{"formula": "TaTiNi10", "sg": "C2/m", "xc": "DFT-PBEsol", "bulk modulus [GPa]": 229}
{"formula": "IrPTe (100) surface", "sg": "Pmn2_1", "case": "9.6 Å slab", "xc": "DFT-r2SCAN", "surface energy [J/m²]": 1.39}
{"formula": "L12 CoPt3", "case": "titanium substituting for platinum, 1/24 substitution", "xc": "DFT-r2SCAN", "density of states within about 0.4 eV of the Fermi level [states/eV per atom]": 0.735, "spin polarisation near the Fermi level [%]": -25.15, "largest spin moment on one atom [μB]": 2.264}
{"formula": "Tl2Hg3Se4", "sg": "C2/c", "case": "indium substituting for thallium, 1/8 substitution", "xc": "DFT-PBEsol", "calculated widest gap near the Fermi level [eV]": 0.758, "calculated gap between filled and empty levels [eV]": 0.758, "measured": "undoped Tl2Hg3Se4 (C2/c): optical gap = 1.57 eV (at an unstated temperature)"}
{"formula": "Co3PtCu8Al2", "sg": "Pm", "xc": "DFT-HSE06", "remark": "doubtful: the cell isn't fully relaxed", "magnetic moment [μB per atom]": 0.45}
{"formula": "TaNb3As4Se4", "sg": "C2", "xc": "PET-OMat-S (machine-learned potential)", "formation energy [eV per atom]": -0.60}
{"formula": "CuZn2P2O8", "sg": "P-1", "xc": "DFT-r2SCAN", "hole mass (harmonic mean over directions) [m_e]": 2.207, "largest spin moment on one atom [μB]": 0.703}
{"formula": "Na4UO5", "sg": "I4/m", "xc": "DFT-HSE06", "formation energy [eV per atom]": -2.43, "measured": "formation enthalpy = -2456.6 kJ/mol (298.15 K, weighted average, selected value, solution calorimetry)"}
{"formula": "Ca3MgIn (001) surface", "sg": "Cmcm", "case": "10.9 Å slab", "xc": "HSE12s", "calculated band gap [eV]": 0.00}
{"formula": "Mn4Co8GaSi3", "sg": "R-3m", "case": "neutral cobalt vacancy (site 4 of 4), 48-atom host supercell, chemical potentials taken from the elemental phases", "xc": "DFT-r2SCAN", "formation energy [eV]": 1.74}
{"formula": "Hf2InN", "sg": "P6_3/mmc", "case": "neutral interstitial indium, 32-atom host supercell, chemical potentials taken from the elemental phases", "xc": "DFT-r2SCAN", "formation energy [eV]": 5.17}
{"formula": "HgGa4As4S (11-20) surface", "sg": "R3m", "case": "6.0 Å slab", "xc": "DFT-HSE06", "calculated smallest direct gap [eV]": 1.457}
{"formula": "ordered IrIn0.5Ga0.5", "sg": "P4/mmm", "xc": "DFT-r2SCAN", "density of states within about 0.4 eV of the Fermi level [states/eV per atom]": 0.304}
{"formula": "ZrVSe4", "sg": "P2_1", "xc": "DFT-PBEsol", "density of states within about 0.4 eV of the Fermi level [states/eV per atom]": 0.412, "spin polarisation near the Fermi level [%]": 65.39, "largest spin moment on one atom [μB]": 1.143}
{"formula": "In5Al2As7", "sg": "I-4m2", "case": "zinc substituting for indium (site 1 of 3), 1/10 substitution", "xc": "DFT-HSE06", "remark": "doubtful: it includes the strain energy of another functional's geometry", "substitution energy [eV]": 0.85}
{"formula": "Au12In3Bi", "sg": "Amm2", "case": "neutral In vacancy (site 2 of 2), 32-atom cell, from the pure elements", "xc": "DFT-r2SCAN", "formation energy [eV]": 1.23}
{"formula": "SrPd2GaSn (100) surface", "sg": "P4/nmm", "case": "4.6 Å slab", "xc": "DFT (LDA)", "density of states within about 0.2 eV of the Fermi level [states/eV per atom]": 0.478}
{"formula": "ordered Cd0.8Zn0.2S0.8Se0.2 (11-20) surface", "sg": "R3m", "case": "8.2 Å slab", "xc": "DFT-PBEsol", "calculated smallest direct gap [eV]": 1.681}
{"formula": "Zn3Ga2Se6", "sg": "R3", "case": "Sb substituting for Se (site 1 of 4), 1 in 18", "xc": "MACE-MPA-0 (machine-learned potential)", "substitution energy [eV]": 1.99}
{"formula": "Zr6C3O2", "sg": "C2/m", "xc": "DFT-r2SCAN", "volume [Å³ per atom]": 13.8}
{"formula": "monoclinic zirconium dioxide", "case": "vanadium substituting for zirconium, 1/8 substitution", "xc": "SCAN", "remark": "doubtful: differences from other cells or methods may come from unequal k-meshes, smearings or other settings", "largest spin moment on one atom [μB]": 0.991}
{"formula": "Ba5InGa2", "sg": "Fmmm", "case": "zinc substituting for gallium, 1/8 substitution", "xc": "DFT-HSE06", "density of states within about 0.4 eV of the Fermi level [states/eV per atom]": 0.867}
{"formula": "KCr5Se8", "sg": "C2/m", "case": "neutral interstitial selenium, 28-atom host supercell, chemical potentials taken from the elemental phases", "xc": "DFT-r2SCAN", "formation energy [eV]": 1.97}
{"formula": "cobalt diselenide", "case": "film, in (001) orientation,, thickness ≈ 10 Å, Te substituted for the outermost Se", "xc": "DFT-r2SCAN", "work function [eV]": 5.07}